Simulation summary

Calculations on a thin (0001)-oriented layer of RhPd (about 9 Å thick ({0001} on the underlying hexagonal axes)) with rVV10 yield a density of states N(E) averaged over approximately EF ± 0.2 eV of 1.668 states/eV per atom.
With r2SCAN0, we obtain for a substitutional carbon impurity at the oxygen site in tetragonal zirconium orthosilicate (I4₁/amd) (1 in 24) a computed widest band gap in the vicinity of the Fermi level of 4.072 eV, a computed electronic gap between occupied and empty levels of 4.072 eV, a total magnetic moment per cell of 2 Bohr magnetons and a maximum spin magnetic moment on a single atom of 0.941 Bohr magnetons. As measured, undoped ZrSiO4 (body-centred tetragonal, I41/amd) has a band gap of 6.5 eV (approximate experimental value).
Calculations on the (0001) surface of AuAl (P63/mcm) (9.5 Å film) with PBEsol yield a computed Eg of 0.00 eV. When bulk AuAl (monoclinic B31, P21/m) is measured, the band gap is 0 eV (metallic, no gap).
With HSE06+D3(BJ), we obtain for triclinic Ti₂Sn₃Se₁₀ (P-1) a density of states N(E) averaged over approximately EF ± 0.4 eV of 0.218 states/eV per atom.
Calculations on the (001) surface of BaScAuTe3 (P21/m) (9.6 Å film) with r2SCAN yield a computed Eg of 1.03 eV.
With HSE06, we obtain for a neutral aluminum-site vacancy (next to 6 Al and 6 Cu) in rhombohedral NiCu₂Al₂ (R3m) (35-atom cell, from the pure elements) (remark: doubtful: it includes the strain energy of another functional's geometry) a defect formation energy of 0.49 eV.
With r2SCAN, we obtain for monoclinic Rb₂SnZn₂Te₄ (C2/m) a ΔEf of -0.75 eV/atom.
Calculations on cubic VIrCoAl (F-43m) with HSE06 (remark: doubtful: it includes the strain energy of another functional's geometry) yield a ΔEf of -0.84 eV/atom.
Calculations on neutral hydrogen in an interstitial position in orthorhombic CuFe₂S₃ (Pnma) (24-atom cell) with BEEF-vdW yield a density of states N(E) averaged over approximately EF ± 0.4 eV of 0.681 states/eV per atom, a spin polarization near the Fermi level of -3.98 %, a total magnetic moment per cell of 2.134 Bohr magnetons and a maximum spin magnetic moment on a single atom of 0.494 Bohr magnetons.
With HSE06, we obtain for the (110) surface of BeGeN2 (I-42d) (5.9 Å film) a computed Eg of 3.44 eV. In experiments on bulk BeGeN2 (Pmc21), the band gap is 4.9 eV (powder, diffuse reflectance).
Calculations on a rhombohedral SrRhZnIn(11-20) slab (R3m) (8.8 Å film) with r2SCAN+D3(BJ) yield a density of states N(E) averaged over approximately EF ± 0.2 eV of 0.661 states/eV per atom.
With EV93, we obtain for a thin (001)-oriented layer of MnBiSe₂Br (about 13 Å thick) (remark: not the ground state) a total magnetic moment per atom of 1.00 μB per atom.
With HSE06, we obtain for the (100) surface of SrInP (Pnma) (7.4 Å film) (remark: doubtful: this k-mesh is coarse for a metal) a work function φ of 3.61 eV.
With r2SCAN+D3(BJ), we obtain for trigonal Ti₂CF₂ (P-3m1) a lattice parameter a of 3.034 Å and a unit cell dimension c of 6.925 Å.
With r2SCAN+D3(BJ)+SOC, we obtain for a tetragonal HfIr₂In(100) slab (I4/mmm) (6.4 Å film) a computed Eg of 0.00 eV.
Calculations on hexagonal CaCu₂Si (P6₃/mmc) with r2SCAN+D3(BJ) (remark: doubtful) yield a density of states N(E) averaged over approximately EF ± 0.4 eV of 0.307 states/eV per atom.
With WC, we obtain for a two-dimensional crystal of Sn₂GeS₂Se₄ an electron effective mass of 0.36 m_0.
With r2SCAN+D3(BJ)-ATM, we obtain for the (010) surface of ScBi2S4Cl (C2/m) (3.9 Å film) an ionisation energy of 6.84 eV.
With PBEsol, we obtain for cristobalite-like germanium diselenide (I-42d) a lattice parameter a of 5.791 Å and a unit cell dimension c of 9.604 Å. As measured, it has a = 5.731, c = 9.691 Å (powder X-ray diffraction).
Calculations on trigonal In₂FeCo₉N₃ (P-3m1) with N12 yield a density of states N(E) averaged over approximately EF ± 0.4 eV of 0.872 states/eV per atom, a spin polarization near the Fermi level of -49.47 % and a maximum spin magnetic moment on a single atom of 3.005 Bohr magnetons.
Calculations on a monoclinic SrLaGa₂(010) slab (P2₁/m) (8.7 Å film) with MACE-MPA-0 (machine-learned potential) yield a surface energy σ of 0.68 J/m2.
With r2SCAN+D3(BJ)+SOC, we obtain for a hexagonal Pt₃Sn(0001) slab (P6₃/mmc) (4.6 Å film) a computed Eg of 0.00 eV.
Calculations on a substitutional niobium impurity at the molybdenum site in rhombohedral K₂BaMo₂O₈ (R-3m) (1 in 4) with PBEsol yield a total magnetic moment per cell of 1 Bohr magnetons and a maximum spin magnetic moment on a single atom of 0.215 Bohr magnetons.
Calculations on a thin (001)-oriented layer of SrMg₆La₅ (about 8 Å thick ({110} on the underlying cubic axes)) with LDA (VWN) (remark: doubtful) yield a density of states N(E) averaged over approximately EF ± 0.2 eV of 1.355 states/eV per atom.